First-principles data

## ScPd6In2 in P-62m
r2SCAN+rVV10 results
volume: 16.4 Å³/atom

## Fe3CoNi4 in C2/m
PBEsol results
volume: 10.7 Å³/atom

## gray As in R-3m, +3% uniaxial strain along [11-20]
BLYP results
calculated band gap: 0.00 eV
experiment: unstrained As (amorphous): band gap = 1.18 eV (300 K)

## Fe3Sn in P6_3/mmc, No. 194, +1% isotropic strain within the (10-10) plane
PBEsol+SOC results
net moment: 1.65 μB/atom
experiment: unstrained Fe3Sn (P63/mmc): saturation moment per atom = 1.7 μB (single crystal, 2 K, SQUID magnetometry)

## SrAg2Al3 in P6/mmm, No. 191
TPSS results
volume: 20.1 Å³/atom

## RbOsF6 in R-3m, No. 166
PBEsol0 results
largest spin moment on one atom: 2.327 μB

## CrMn2I6 in C2/m, No. 12, +0.5% isotropic strain within the (001) plane
rev-vdW-DF2 results
net moment: 1.55 μB/atom

## NaCaInF6 in P3, No. 143
PET-MAD-S 1.6 (machine-learned potential) results
remark: without LO-TO splitting
top optical phonon: 446 cm-1

## NaSrLaBr6 in P3
HSE06 results
energy of formation: -2.19 eV/atom

## GaAl2Bi3 in P3m1, on the lattice of GaAl2Sb3
PET-OMat-S (machine-learned potential) results
bulk modulus: 60 GPa

## Mg2SnSiAs4 in I-4, No. 82
BLYP+D3(BJ) results
hole mass (harmonic mean over directions): 0.251 m_e

## Sc5Co4Ga in P4/mmm, No. 123, +0.8% uniaxial strain parallel to [100]
r²SCAN results
net moment: 0.16 μB/atom

## NiAu5 in P2/m
EAM (force field) results
volume: 16.1 Å³/atom

## La2Pt4GaAl3 in P-4m2, No. 115
mBEEF results
volume: 19.1 Å³/atom

## Co2ZrSi2 in I4/mmm, No. 139, -1% uniaxial strain parallel to [100]
HSE12s results
calculated band gap: 0.00 eV

## Fe3CoPt2Ni2 in Pmmm, No. 47, +0.75% uniaxial strain parallel to [100]
PBEsol results
calculated band gap: 0.00 eV